Compound	Space group	Case	Theory	Computed band gap E_g [eV]	lab value
SbBiSeTe2	-	two-dimensional crystal	r2SCAN meta-GGA	0.9	-
strontium titanium tin sulfide SrTi2SnS6	No. 123	-	DFT (PBE)	0.0	-
TaMoSSe3	No. 156	-	PBE+D3(BJ)	0.0	-
CuSbSe2	No. 160	-	AM05	0.0	CuSbSe2 (Pnma): band gap 1.09 eV
β-GaSe	No. 194	-	r²SCAN+D3(BJ)	1.3	band gap 2.0 eV
Heusler LiAg2In	No. 225	-	rSCAN	0.0	-
barium lead zirconium oxide BaPbZr2O6	No. 25	-3.6% uniaxial strain along [100]	HSE06 hybrid DFT	4.9	-
lithium niobium oxide LiNbO2	No. 194	-1% biaxial strain in the (11-20) plane	GW (G0W0 from PBE)	2.4	-